Simulation summary

formula & symmetry & case & measured & method & remark & result \\
\hline
Sr3CuSn3 & P-1, #2 & strontium-site calcium (14-fold site), sublattice concentration 1/12 & - & HISS & - & mean density of states in a window of roughly ±0.4 eV centred on E_F 0.234 states/eV per atom \\
rock-salt YSe & - & selenium-site tellurium, sublattice concentration 1/27 & - & r²SCAN & - & mean density of states in a window of roughly ±0.4 eV centred on E_F 0.457 states/eV per atom \\
Ca9In4 & I4/m, #87 & (101)-oriented surface, 14.7 Å thick & - & HSE06 & - & mean density of states in a window of roughly ±0.2 eV centred on E_F 0.547 states/eV per atom \\
Sr2Au2PAs & P-6m2, #187 & (11-20)-oriented surface, 8.8 Å thick & - & PBEsol & - & E_vac − E_CBM 3.29 eV \\
Ba2MgAu6Al & R-3m, #166 & barium-site europium, sublattice concentration 1/6 & - & PBEsol+U & - & mean density of states in a window of roughly ±0.4 eV centred on E_F 0.405 states/eV per atom; spin polarization near E_F 0.72 %; net μ_spin per cell 7.107 Bohr magnetons; maximum spin magnetic moment on a single atom 6.757 Bohr magnetons \\
MnRh5In4 & P4/mmm, #123 & - & - & MACE-MPA-0 (machine-learned potential) & - & Voigt–Reuss–Hill shear modulus 54.68 GPa; Young's modulus E in the Hill approximation 146.3 GPa; elastic stiffness coefficient c11 189.6 GPa; elastic stiffness coefficient c12 126.5 GPa; elastic stiffness coefficient c13 131.5 GPa; elastic stiffness coefficient c33 192.2 GPa \\
MgMn5Se6 & P-62m, #189 & - & - & PBEsol & - & ΔH_f -0.35 eV atom⁻¹ \\
Zn6InGa8 & R-3, #148 & (0001)-oriented surface, 9.4 Å thick & - & HSE06 & - & mean density of states in a window of roughly ±0.2 eV centred on E_F 0.334 states/eV per atom \\
KAlSeS & C2, #5 & - & - & PET-OMat-S (machine-learned potential) & - & B_0 14 GPa \\
Co2Ni & I4/mmm, #139 & (100)-oriented surface, 3.7 Å thick & - & PBEsol+DMFT & - & largest persistent d-electron local moment in the paramagnet 1.404 Bohr magnetons; largest instantaneous d-shell moment m_inst 1.807 Bohr magnetons; QP mass enhancement 3.702 \\
TaNb2Ru3GeSi2 & Amm2, #38 & - & - & r²SCAN & - & ΔH_f -0.59 eV atom⁻¹ \\
Pd3Se & Cmcm, #63 & - & - & PET-OMat-S (machine-learned potential) & - & ΔH_f -0.16 eV atom⁻¹ \\
4H-SnS2 & P6_3mc, #186 & tin-site gold, sublattice concentration 1/18 & - & LDA & doubtful: the moment doesn't fit the electron count, so bands are partly filled on this k-mesh & net μ_spin per cell 0.506 Bohr magnetons; maximum spin magnetic moment on a single atom 0.100 Bohr magnetons \\
H-type La2Si2O7 & P-1, #2 & neutral lanthanum-site vacancy (site 1 of 4), periodic cell with 44 atoms & - & N12 & - & net μ_spin per cell 2.998 Bohr magnetons; maximum spin magnetic moment on a single atom 0.573 Bohr magnetons \\
BaSr2Mn2Si4O14 & C2, #5 & neutral silicon-site vacancy (site 2 of 2), 46-atom host supercell, chemical potentials taken from the elemental phases & - & HSE06 & doubtful & formation energy E_f 12.59 eV \\
Ta2Nb2AsP7 & P1 & - & - & PBEsol & - & atomic volume 15.9 A^3/atom \\
PbSnTe2 & - & (11-20) film, about 9 Å thick ({110} on the underlying cubic axes), with Se for the outermost Te & - & N12 & - & E_vac − E_CBM 3.54 eV \\
Fe4ZnGa & C2/m & (100) surface, 7.0 Å film & - & r²SCAN & doubtful: the cells may differ in a second way, such as a distortion that only some of them made, so their differences needn't come from the stated change & workfunction 4.68 eV \\
LiO & P4_2/mnm, #136 & - & LiO (P63/mmc): optical gap 3.0 eV (powder, 295 K, UV/Vis diffuse reflectance) & DD-PBE0 & - & calculated widest gap in the density of states around E_F 8.165 eV; calculated highest occupied to lowest unoccupied eigenvalue gap 8.165 eV \\
Ti4FeNi & - & (110) film, about 8 Å thick, with Cu for the outermost Fe & - & WC & - & mean density of states in a window of roughly ±0.2 eV centred on E_F 1.035 states/eV per atom \\
Mn3Cr4Fe3CoSi5 & R3m, #160 & - & - & PBEsol & doubtful & magnetic moment per atom 0.14 Bohr magnetons per atom \\
α-BiI & C2/m, #12 & bismuth-site tin (site 2 of 4), doped with 6.25% tin & - & rVV10 & doubtful: the moment doesn't fit the electron count, so bands are partly filled on this k-mesh & net μ_spin per cell 0.777 Bohr magnetons; maximum spin magnetic moment on a single atom 0.170 Bohr magnetons \\
Sc2S3 & Fddd, #70 & scandium-site lanthanum (site 2 of 2), sublattice concentration 1/16 & undoped Sc2S3 (Fddd): band gap 2.8 eV & r2SCAN+SOC & - & calculated widest gap in the density of states around E_F 1.432 eV; calculated highest occupied to lowest unoccupied eigenvalue gap 1.432 eV \\
CaCu4Zn4 & I4/m, #87 & - & - & r²SCAN & - & mean density of states in a window of roughly ±0.2 eV centred on E_F 0.351 states/eV per atom \\